Calculated properties

r2SCAN+rVV10 run on copper telluride Cu2Te3 [P2_1/m], spin-paired calculation finished: mean atomic volume = 25.1 Å^3/atom
DFT-r2SCAN run on intermetallic Co3Ni [Pm-3m] finished: mean atomic volume = 10.7 Å^3/atom
DFT-r2SCAN run on Sc2Te3 [Fddd] finished: mean atomic volume = 30.4 Å^3/atom [experiment: volume = 29.41 Å³/atom (298 K, diffraction)]
r2SCAN+rVV10 run on Ga2RuO6 [P42/mnm] finished: mean atomic volume = 10.1 Å^3/atom
DFT-r2SCAN run on NaTi(CN2)2 [R-3m] finished: mean atomic volume = 11.6 Å^3/atom
DFT-r2SCAN run on cobalt manganese silicide Co2MnSi [P4/mmm] finished: mean atomic volume = 10.9 Å^3/atom [experiment: Co2MnSi (Fm-3m): volume = 11.09 Å³/atom (diffraction)]
DFT-r2SCAN run on Ti2SiN4 [Pnma] finished: mean atomic volume = 10.3 Å^3/atom
DFT-r2SCAN run on cesium titanium fluoride CsTiF3 [Cmcm] finished: mean atomic volume = 18.5 Å^3/atom